Computed values

[DFT (PBEsol)] PbO, sheet, on the lattice of SnO (remark: doubtful: it relaxed to a cell whose proportions differ from the given one's by over 8%): hole effective mass m_h* harmonically averaged over directions = 2.488 m₀
[B3LYP] thenardite (Na2SO4) (space group Fddd): calculated band gap E_g = 7.28 eV
[rev-vdW-DF2] SnReS3Se (space group P3m1): D(E) averaged from about 0.2 eV below to about 0.2 eV above E_F = 0.417 states/eV per atom, spin polarization around the Fermi energy = 62.73 %, maximum spin magnetic moment on a single atom = 0.797 Bohr magnetons
[DFT (PBE)] LaBiAl2O6 (space group P4/nbm): V/N = 11.1 Å3/atom
[DFT (PBEsol)] ordered In0.5Ga0.5P0.5As0.5 (space group P3m1), [0001] axis strained uniaxially by -2%: V/N = 23.7 Å3/atom
[DFT (PBEsol)] RuNbN2 (space group P4/mmm), under 12 GPa: D(E) averaged from about 0.2 eV below to about 0.2 eV above E_F = 0.514 states/eV per atom, average band velocity magnitude at E_F = 4.140 10⁵ m/s
[DFT (PBEsol)] V3B4 (space group Immm), +1% (010) biaxial strain: D(E) averaged from about 0.2 eV below to about 0.2 eV above E_F = 0.406 states/eV per atom, total energy per atom referenced to zero strain = 3.437 meV/atom, mean biaxial stress (tension positive) = 6.609 GPa
[AM05] Nb5CN4 (space group R-3m): calculated band gap E_g = 0.00 eV
[LAK] molybdenum(IV) telluride, two-dimensional (2D) nanosheet: IP = 4.92 eV
[DFT (PBEsol)] metallic silver (space group Cmcm): ρ = 10.27 g/cm3, mean nearest-neighbor separation = 2.759 Å, lattice parameter a = 2.759 Å, lattice parameter b = 8.989 Å, c = 2.813 Å, minimum Ag–neighbor distance d_min = 2.759 Å; vs observed: Ag (phase not stated): density 10.5 g/cm³ (293 K, cubic)
[r2SCAN meta-GGA] K2AgCoF6 (space group Fm-3m): D(E) averaged from about 0.2 eV below to about 0.2 eV above E_F = 0.965 states/eV per atom, spin polarization around the Fermi energy = -69.36 %, maximum spin magnetic moment on a single atom = 3.013 Bohr magnetons
[B3PW91] zinc-blende indium monoarsenide, -1.2% (111) biaxial strain: calculated smallest valence-to-conduction band gap at the same k-point = 0.259 eV; vs observed: InAs (F-43m): band gap 0.42 eV (at 2 K, by photoluminescence, on a single crystal)
[SevenNet-0 (machine-learned potential)] SrRu2As2 (space group I4/mmm), [100] axis strained uniaxially by -3%: min. optical phonon freq. at Γ (imag. as negative) = 50.47 cm-1
[PBE+D3(BJ)] W2TiReS8 (space group P3m1), -2% uniaxial strain along [11-20]: total energy per atom referenced to zero strain = 4.033 meV/atom, uniaxial stress (tension positive) = -3.500 GPa
[HSE06@PBE] Li4NCl (space group R-3m), -3% (0001) biaxial strain, out-of-plane dimension fixed: calculated band gap E_g = 2.74 eV
[DFT (PBE)] ordered LiFeP0.5As0.5 (space group P4mm), spin-polarized, FM: lattice parameter a = 3.738 Å, c = 5.992 Å, ρ = 4.590 g/cm3, mean nearest-neighbor separation = 2.382 Å